DFT results

rhombohedral AlInPAs (R3m) ((0001) in-plane biaxial strain of +0.5%) was studied in DSH, where its calculated minimum direct band gap equals 2.081 eV. monoclinic Al<sub>4</sub>AgMg (C2/m) ((001) in-plane biaxial strain of +2.4%) was studied in r2SCAN meta-GGA, where its longest Al–neighbour distance in the first coordination sphere equals 3.133 Å and its (001) out-of-plane strain equals -2.993 %. Within DFT (PBEsol), hexagonal Ga<sub>3</sub>Ni<sub>2</sub>CoZr<sub>3</sub> (P-62m) (cell parameters taken from Zr<sub>3</sub>CoNi<sub>2</sub>Al<sub>3</sub>) is found to have a density of electronic states g(E) within roughly 0.2 eV on either side of the Fermi level of 0.699 states/eV per atom. monoclinic AgCu<sub>2</sub>K<sub>3</sub>C<sub>6</sub> (C2/m) was studied in LC-ωPBE (remark: doubtful: it includes the strain energy of another functional's geometry), where its mixing energy relative to KCuC<sub>2</sub> and KAgC<sub>2</sub> in the P4/mmm structure equals 0.508 meV/atom. Within MACE-MPA-0 (machine-learned potential), TiAu2 (I4/mmm) is found to have a mean atomic volume of 17.2 Å^3/atom. In experiments on it, the volume is 16.74 Å³/atom (diffraction). hexagonal SnAgNi<sub>2</sub> (P6<sub>3</sub>/mmc) was studied in HSE06 hybrid DFT (remark: without LO-TO splitting), where its highest optical phonon frequency at Γ equals 230 cm^-1. monoclinic ZrRb<sub>2</sub>F<sub>4</sub>Cl<sub>2</sub> (C2/m) (cell parameters taken from Rb<sub>2</sub>TiF<sub>4</sub>Cl<sub>2</sub>) was studied in r2SCAN+D3(BJ), where its calculated bandgap equals 5.62 eV. Within DFT (PBEsol), Hf2N2Se (P-3m1) is found to have a zero-frequency electronic refractive index (directional average) of 3.136. orthorhombic GaYTe<sub>3</sub> (Cmc2<sub>1</sub>) was studied in HSE06+D3(BJ), where its bulk elastic modulus equals 32 GPa. trigonal In<sub>2</sub>V<sub>4</sub>CO (P-3m1) was studied in WC, where its formation energy from the elements equals -0.63 eV atom⁻¹. hexagonal YFCl<sub>2</sub> (P6<sub>3</sub>/mmc) was studied in vdW-DF3-opt1 (remark: without LO-TO splitting), where its highest optical phonon frequency at Γ equals 400 cm^-1. rhombohedral AlGa<sub>2</sub>B<sub>2</sub>Sb<sub>5</sub> (R3m) was studied in HSE06 hybrid DFT (remark: doubtful: the gap is so narrow that the bands may be inverted), where its hole effective mass (harmonic mean over directions) equals 0.143 m₀. rhombohedral RbBrF<sub>6</sub> (R-3m) ((10-10)-plane biaxial strain: +3%, cell clamped out of plane) was studied in TPSSh, where its calculated bandgap equals 4.99 eV. tetragonal Ag<sub>2</sub>Ir<sub>4</sub>Cd<sub>5</sub>Mg (I4/mmm) was studied in HSE06 hybrid DFT, where its mean atomic volume equals 17.0 Å^3/atom. Within r2SCAN-L, orthorhombic ordered Sn<sub>0.5</sub>Si<sub>0.5</sub>O<sub>2</sub> (Cmmm) (+4.5% shear, axes [001] and [010]) is found to have a strain energy of 5.024 meV/atom and a shear component of the stress tensor of 3.598 GPa. Within SevenNet-l3i5 (machine-learned potential), hexagonal ZrHf<sub>3</sub>C<sub>2</sub>N<sub>2</sub> (P-6m2) is found to have a formation energy from the elements of -1.26 eV atom⁻¹. triclinic InLiAg<sub>2</sub>Br<sub>2</sub>Cl<sub>4</sub> (P1) (cell parameters taken from Na<sub>2</sub>LiInBr<sub>2</sub>Cl<sub>4</sub>) was studied in r2SCAN0, where its calculated bandgap equals 4.10 eV. tetragonal Ni<sub>5</sub>Co<sub>4</sub> (I4/mmm) was studied in EAM (force field), where its mean atomic volume equals 11.0 Å^3/atom. BaSiClF5 (I4mm) was studied in rSCAN (remark: doubtful: it includes the strain energy of another functional's geometry), where its formation energy from the elements equals -3.39 eV atom⁻¹. SrSbH (P21/m) was studied in r2SCAN meta-GGA, where its lattice constant a equals 4.668 Å, its b-axis lattice constant equals 5.022 Å, its c lattice constant equals 6.842 Å, its ρ equals 4.403 g/cc, its average nearest-neighbor distance equals 2.084 Å and its mean nearest-neighbor distance d<sub>NN</sub>(Sb) equals 1.752 Å. hexagonal SnPdLa (P-62m) (uniaxial [11-20] strain of +4.5%) was studied in HSE06 hybrid DFT, where its density of electronic states g(E) within roughly 0.2 eV on either side of the Fermi level equals 0.213 states/eV per atom, its strain energy equals 13.73 meV/atom and its axial stress under uniaxial loading (tensile positive) equals 4.033 GPa. Within DFT (PBEsol), tetragonal Sn<sub>2</sub>Pb<sub>3</sub>SeTe<sub>4</sub> (I4mm) (uniaxial [100] strain of -1.2%) (remark: without LO-TO splitting) is found to have a highest optical phonon frequency at Γ of 119 cm^-1. Within DFT (PBEsol), RhPdZnAl (P4mm) (-1.5% uniaxial strain along [110]) is found to have a lowest ω<sub>opt</sub>(Γ) (< 0 if imaginary) of 121.8 cm^-1. tetragonal Ge<sub>3</sub>Te (P4/mmm) was studied in r2SCAN meta-GGA, where its ρ equals 6.292 g/cc, its average nearest-neighbor distance equals 2.826 Å, its lattice constant a equals 3.997 Å, its c lattice constant equals 5.708 Å and its average distance from the Ge site to its 6 nearest neighbors equals 2.835 Å. Al4GaPAs4 (R3m) was studied in BEEF-vdW, where its calculated bandgap equals 1.33 eV. Within HSE06+D3(BJ), In2Bi2Se5 (P-3m1) (-4.5% biaxial strain in the (0001) plane) is found to have a mean atomic volume of 24.6 Å^3/atom. Within HSE06 hybrid DFT, BaAl2ZrO6 (P-3m1) is found to have a calculated minimum direct band gap of 4.017 eV. Within DFT (PBEsol), cubic AlCoMoW (F-43m) is found to have a lowest ω<sub>opt</sub>(Γ) (< 0 if imaginary) of 155.6 cm^-1. Within r2SCAN meta-GGA, rhombohedral ordered Sc<sub>0.5</sub>In<sub>0.5</sub>N (R-3m) is found to have a conduction-band effective mass of 0.47 m₀. Within TPSS, Mo2Al (P63/mmc) is found to have a mean atomic volume of 15.3 Å^3/atom. Within BEEF-vdW, trigonal Bi<sub>2</sub>Cd<sub>2</sub>Sr (P-3m1) is found to have a formation energy from the elements of -0.37 eV atom⁻¹. orthorhombic Be<sub>2</sub>PN<sub>3</sub> (Cmc2<sub>1</sub>) (at 10 GPa) was studied in DFT-LDA, where its mean electronic dielectric constant ε<sub>∞</sub> equals 4.606 and its zero-frequency electronic refractive index (directional average) equals 2.146.